First-principles data

We ran HSE06 on Cu₂ZnSiTeS₃ (Cm) and found that its calculated least direct gap is 1.93 eV, its calculated band gap with spin-orbit coupling is 1.85 eV, its density is 4.56 g/cm³ and its energy above competing phases is 46 meV/atom. We ran HSE06 on ReN₂H (P3m1) and found that its calculated least direct gap is 2.66 eV. We ran HSE06 on LuAg3Sb2S6 (R-3) and found that its calculated least direct gap is 2.51 eV. When Fe2VAl (P-3m1) is calculated with HSE06, the calculated least direct gap is 0.97 eV. We ran HSE06 on Mg₉PdSi₁₀P₂₀ (P1) and found that its calculated least direct gap is 1.80 eV. We ran HSE06 on BaWSe₄ (Pnma) and found that its calculated least direct gap is 1.75 eV, its calculated band gap with spin-orbit coupling is 1.61 eV, its density is 5.33 g/cm³ and its energy above competing phases is 174 meV/atom. When post-aragonite SrCO₃ (Pmmn) is calculated with HSE06, the calculated least direct gap is 6.76 eV. We ran HSE06+D3 on WSbAsSe₂ (Pca2₁) and found that its calculated least direct gap is 1.23 eV, its calculated band gap with spin-orbit coupling is 0.93 eV, its density is 8.21 g/cm³ and its energy above competing phases is 66 meV/atom. When As₂Te₃ (R3̄c) (non-spin-polarized) is calculated with r2SCAN+rVV10, the calculated least direct gap is 0.57 eV. Experimentally, As2Te3 (monoclinic, C2/m) has a band gap of 1.0 eV (0 K). We ran HSE06 on CaIn₂S₄ (Pnma) and found that its calculated least direct gap is 2.99 eV. When CaIn2S4 (Fd-3m) is measured, the band gap is 1.98 eV. When wolframite-type InNbO₄ is calculated with r2SCANh, the calculated least direct gap is 4.79 eV and the density is 6.28 g/cm³. When V₂O₅ (C2/m) is calculated with HSE06, the calculated least direct gap is 4.14 eV, the density is 3.01 g/cm³ and the energy above competing phases is 39 meV/atom. As measured, V2O5 (Pmmn) has a smallest direct gap of 2.3 eV (powder, diffuse reflectance). As measured, V2O5 (orthorhombic, Pmmn) has a density of 3.36 g/cm³. When BeWN₂ (Pnnm) is calculated with HSE06, the calculated least direct gap is 2.42 eV and the calculated band gap with spin-orbit coupling is 1.83 eV. When Ba₂MgO₃ (C2/c) is calculated with HSE06, the calculated least direct gap is 5.08 eV. When HfTaN₃ (R3c) is calculated with HSE06, the calculated least direct gap is 2.76 eV and the calculated band gap with spin-orbit coupling is 2.72 eV. When NaLiTe (Pnma) is calculated with HSE06, the calculated least direct gap is 3.18 eV. We ran HSE06 on Tl₂TeCl₆ (Fm3̄m) and found that its calculated least direct gap is 3.36 eV and its calculated band gap with spin-orbit coupling is 2.99 eV. We ran HSE06 on BaYAgTe3 (Cmcm) and found that its calculated least direct gap is 1.68 eV and its calculated band gap with spin-orbit coupling is 1.09 eV. When Ag₆Re₂O₈TeS (P2₁) is calculated with HSE06, the calculated least direct gap is 2.14 eV and the calculated band gap with spin-orbit coupling is 2.01 eV. When BaAgCuTe₂ (P3m1) is calculated with HSE06+D3, the calculated least direct gap is 1.90 eV, the calculated band gap with spin-orbit coupling is 1.53 eV, the density is 6.74 g/cm³ and the energy above competing phases is 95 meV/atom. We ran HSE06 on BiSbO₃ (Pna2₁) and found that its calculated least direct gap is 3.42 eV and its calculated band gap with spin-orbit coupling is 3.15 eV. We ran HSE06 on Na₂Si₂O₅ (I4cm) and found that its calculated least direct gap is 5.59 eV. When Li₃Y₇Ge₂S₈ (P1) is calculated with HSEsol, the calculated least direct gap is 0.53 eV, the calculated band gap with spin-orbit coupling is 0.51 eV, the density is 4.06 g/cm³ and the energy above competing phases is 59 meV/atom. When Rb₂In₂Te₃Se (Fmm2) is calculated with HSE06, the calculated least direct gap is 2.48 eV and the calculated band gap with spin-orbit coupling is 1.90 eV.